Cr2Si2O7 in C2/m was studied in r²SCANh (remark: not the ground state), where its calculated maximum gap around the Fermi energy equals 3.560 eV, its calculated energy gap between occupied and unoccupied states equals 3.560 eV and its largest atomic spin magnetic moment equals 2.619 μ_B.
An In_Si center in chalcopyrite-type ZnSiP2 (sublattice concentration 1/8) was studied in hybrid DFT (HSE06), where its calculated maximum gap around the Fermi energy equals 1.885 eV and its calculated energy gap between occupied and unoccupied states equals 0.000 eV. Measurements on undoped ZnSiP2 (chalcopyrite, I-42d) find a band gap of 2.05 eV (single crystal, 298 K, approximate value).
Within hybrid DFT (HSE06), a Pb_Li center (site 1 of 3) in Li2PtO3 in C2/m (sublattice concentration 1/12) is found to have a calculated maximum gap around the Fermi energy of 2.279 eV and a calculated energy gap between occupied and unoccupied states of 0.000 eV. Measurements on undoped Li2PtO3 (C2/m) find a band gap of 2.3 eV (UV-visible reflectance).
Within HISS, a Ra_La center in a sheet of LaTlI (sublattice concentration 1/8) (remark: doubtful) is found to have a calculated maximum gap around the Fermi energy of 0.501 eV, a net magnetic moment of the simulation cell (spin only) of 0.500 μ_B and a largest atomic spin magnetic moment of 0.037 μ_B.
MgHgZn4Te6 in Cm was studied in vdW-DF3-opt1, where its calculated maximum gap around the Fermi energy equals 0.665 eV and its calculated energy gap between occupied and unoccupied states equals 0.665 eV.
ZrTiGe2O8 in P2 was studied in r²SCAN+D3(BJ)-ATM, where its calculated maximum gap around the Fermi energy equals 3.129 eV and its calculated energy gap between occupied and unoccupied states equals 3.129 eV.
Within hybrid DFT (HSE06), Cr-site vanadium in Mg2InCr3S8 in R-3m (sublattice concentration 1/6) (remark: not the ground state) is found to have a calculated maximum gap around the Fermi energy of 1.822 eV, a calculated energy gap between occupied and unoccupied states of 1.822 eV, a net magnetic moment of the simulation cell (spin only) of 17 μ_B and a largest atomic spin magnetic moment of 2.994 μ_B.
Within r²SCAN+D3(BJ), As substituting for P in PH4I in P4/nmm (1 in 8) is found to have a calculated maximum gap around the Fermi energy of 4.247 eV and a calculated energy gap between occupied and unoccupied states of 4.247 eV.
Within hybrid DFT (HSE06), a Sn_Al center (site 4 of 6) in Al3As2Sb in P1 (sublattice concentration 1/12) is found to have a calculated maximum gap around the Fermi energy of 0.875 eV and a calculated energy gap between occupied and unoccupied states of 0.000 eV.
A Li_Cd center in FrCdCl3 in Pm-3m (sublattice concentration 1/8) was studied in hybrid DFT (HSE06), where its calculated maximum gap around the Fermi energy equals 3.433 eV, its calculated energy gap between occupied and unoccupied states equals 0.000 eV and its largest atomic spin magnetic moment equals 0.049 μ_B.
Zn3AsCl3 in Pm was studied in hybrid DFT (HSE06), where its calculated maximum gap around the Fermi energy equals 2.120 eV and its calculated energy gap between occupied and unoccupied states equals 2.120 eV.
Within hybrid DFT (HSE06), a Si_P center in Ag2HPS4 in P1 (sublattice concentration 1/4) is found to have a calculated maximum gap around the Fermi energy of 2.844 eV and a calculated energy gap between occupied and unoccupied states of 0.000 eV.
A Zn_Fe center (site 1 of 2) in FeCl3 in P1 (sublattice concentration 1/8) was studied in DD-r²SCANH, where its calculated maximum gap around the Fermi energy equals 2.782 eV, its calculated energy gap between occupied and unoccupied states equals 1.016 eV, its net magnetic moment of the simulation cell (spin only) equals 4 μ_B and its largest atomic spin magnetic moment equals 4.038 μ_B.
Within vdW-DF-C09, AgC2N3 in Pnma is found to have a calculated maximum gap around the Fermi energy of 3.599 eV and a calculated energy gap between occupied and unoccupied states of 3.599 eV.
A S_O center (2-fold site) in NaInGe2O6 pyroxene (sublattice concentration 1/24) was studied in r²SCAN0 (remark: doubtful: the cell isn't fully relaxed), where its calculated maximum gap around the Fermi energy equals 4.902 eV and its calculated energy gap between occupied and unoccupied states equals 4.902 eV.
A neutral Sc_i center in Sc2Br2Cl in C2/m (simulation box of 30 atoms) was studied in HSE06+D3(BJ) (remark: doubtful: a hybrid seldom loses a moment, so this one has probably kept a false state from its start), where its calculated maximum gap around the Fermi energy equals 0.612 eV, its calculated energy gap between occupied and unoccupied states equals 0.000 eV, its net magnetic moment of the simulation cell (spin only) equals 0.000 μ_B and its largest atomic spin magnetic moment equals 0.000 μ_B.